When TaNbS4 (P-3m1) (+1% biaxial strain in the (0001) plane) is calculated with rVV10, the cell volume per atom is 20.1 A^3/atom. We ran PBEsol+D3(BJ) on monoclinic Ba₂LuBiO₆ (C2/m) and found that its cell volume per atom is 15.2 A^3/atom. When monoclinic Cd₂Si₂PAs₃ (Cm) (P1 atomic arrangement with 50% mixed pairs) is calculated with DFT-PBEsol, the calculated bandgap energy is 0.00 eV. We ran WC on rhombohedral Hf₂GaC (R3m) (at 6 GPa) and found that its mean carrier speed at the Fermi energy is 5.774 10⁵ m/s. When ZrNi2Si2 (I4/mmm) (-1% biaxial strain in the (100) plane) is calculated with MACE-MPA-0 (machine-learned potential), the cell volume per atom is 13.6 A^3/atom. As measured, unstrained ZrNi2Si2 (I4/mmm) has a volume of 13.61 Å³/atom (diffraction). When triclinic C₁₀H₈N₂S (P1̄) (at 1.5 GPa) is calculated with r²SCAN+D3(BJ)-ATM, the harmonic average of the effective mass of holes over crystal directions is 2.874 mₑ. When MgHg2Zn2Te5 (R3m) (R3m order with 36% unlike pairs) is calculated with HSE12s (remark: doubtful: it includes the strain energy of another functional's geometry), the configurational energy relative to the ordered R3m structure containing 43% unlike pairs is -0.636 meV/atom. When triclinic Cu₄P₃Se₄ (P1̄) is calculated with DFT-PBEsol, the calculated bandgap energy is 0.74 eV. We ran DFT-PBEsol on Sr4N2FBr (R-3m) (remark: doubtful) and found that its harmonic average of the effective mass of holes over crystal directions is 2.485 mₑ. We ran DFT-HSE06 on HfTi2Al2N5 (R-3m) and found that its electronic DOS in a window of about ±0.2 eV centered on the Fermi energy is 0.192 states/eV per atom. When cubic Cs₃SO₄F (P4̄3m) is calculated with DFT-PBEsol, the cell volume per atom is 22.7 A^3/atom. When trigonal Na₂ReF₆ (P3̄m1) is calculated with SevenNet-0+D3(BJ) (machine-learned potential) (remark: without LO-TO splitting), the highest Γ-point phonon frequency is 630 cm-1. We ran DFT-r2SCAN on monoclinic Mg₂SnO₄ (magnesium orthostannate) (C2/m) (+1.5% uniaxial strain parallel to [100]) and found that its unit-cell parameter a is 10.97 Å, its b-axis length is 3.164 Å, its c is 5.121 Å, its crystal density is 4.771 g/cm3, its nearest-neighbor distance averaged over all atoms is 1.972 Å and its d_min(O–first shell) is 1.958 Å. Experimentally, unstrained Mg2SnO4 (Fd-3m) has a density of 4.74 g/cm³. We ran DFT-HSE06 on rhombohedral SrZnGe₂O₆ (R3̄) and found that its elastic Debye temperature θ_D is 474.1 K. We ran DFT (LDA) on hexagonal Mo₃Ge (P6₃/mmc) and found that its cell volume per atom is 14.7 A^3/atom. We ran WC on cubic TiIrCoAl (F4̄3m) and found that its net magnetization is 0.25 μB per atom. We ran r²SCAN+rVV10 on W2Co3PtNi2 (Pmm2) and found that its heat of formation is 0.10 eV per atom. When cubic RbLi₃Ta₄O₁₂ (Im3̄) is calculated with DFT-PBEsol, the Poisson's ratio (Hill) is 0.169, the isotropic aggregate V_P is 6.125 km s⁻¹, the polycrystalline transverse sound velocity is 3.867 km s⁻¹ and the elastic Debye temperature θ_D is 566.3 K. When Na2HCl (P4/mmm) is calculated with PBEsol+D3, the median optical transition energy is 6.994 eV. We ran DFT-HSE06 on rhombohedral Ag₂Cu₃ (R3̄m) and found that its electronic DOS in a window of about ±0.2 eV centered on the Fermi energy is 0.235 states/eV per atom. When tetragonal CHN (at 2 GPa) is calculated with r²SCAN+D3(BJ), the average electron effective mass is 1.33 mₑ. We ran rev-vdW-DF2 on 2H-stannic sulfide (P3̄m1) and found that its cell volume per atom is 23.0 A^3/atom. We ran DFT-r2SCAN on rhombohedral BaBi₂Sc₂Se₇ (R32) and found that its harmonic average of the effective mass of holes over crystal directions is 3.057 mₑ. We ran BEEF-vdW on trigonal Pt₃SSe₂Te₃ (P3m1) and found that its electronic DOS in a window of about ±0.2 eV centered on the Fermi energy is 0.316 states/eV per atom. When orthorhombic Sn (elemental tin) (Cmcm) ((001) in-plane biaxial strain of +3%, no out-of-plane cell relaxation) is calculated with DFT-PBEsol, the electronic DOS in a window of about ±0.4 eV centered on the Fermi energy is 0.152 states/eV per atom, the energy difference ΔE with respect to the unstrained lattice is 18.39 meV/atom and the mean in-plane normal stress in the tension-positive convention is 2.408 GPa. When Mo3Co3Ni2 (Pmm2) is calculated with DFT-PBEsol, the bulk modulus K is 247 GPa. When CdGaSbSe (R3m) is calculated with DFT-PBEsol, the lowest Γ-point phonon frequency excluding acoustic modes (imaginary reported as negative) is 37.91 cm-1. When tetragonal CuPS₃ (P4₂/mnm) (at 3 GPa) is calculated with DFT-r2SCAN, the cell volume per atom is 19.2 A^3/atom. When trigonal Na₂PtC₆N₆ (P3̄1m) is calculated with DFT-r2SCAN (remark: doubtful: the result may have an error that comes from the set-up or the analysis), the average electron effective mass is 3.44 mₑ. When orthorhombic Zr₂BAs (Cmcm) is calculated with DFT-HSE06, the calculated bandgap energy is 0.00 eV. We ran DFT-HSE06 on rhombohedral BiInCl₆ (R3̄) and found that its calculated direct gap E_g,dir is 3.867 eV, its G_Hill is 14.18 GPa, its E_VRH is 34.39 GPa, its elastic stiffness coefficient c11 is 34.29 GPa, its elastic stiffness coefficient c12 is 4.34 GPa and its elastic stiffness coefficient c13 is 16.48 GPa. When ZrNb4N5 (C2/m) is calculated with PET-OMat-S (machine-learned potential), the cell volume per atom is 11.3 A^3/atom.